Crystal; Space group; experimental value; Functional; c33 [GPa]; c44 [GPa]; c66 [GPa]
rock-salt RbF; Fm-3m; C44 = 9.52 GPa (NaCl structure, single crystal, adiabatic, extrapolated to 0 K); hybrid DFT (HSE06); 53.5; 10.8; 10.8
cubic perovskite MnKF3; -; C44 = 27.27 GPa (perovskite, 293 K, sound velocity); PBE+U; 105; 22.9; 22.9
cubic SrCl2; -; C44 = 9.72 GPa (195 K, ultrasonic pulse echo); AM05; 68.5; 9.5; 9.5
Tl; P63/mmc; C33 = 54.9 GPa (α-Tl, hcp), C44 = 7.2 GPa (hexagonal, single crystal, 298 K), C66 = 2.7 GPa (hcp, 300 K); hybrid DFT (HSE06); 57.9; 9.5; 5.3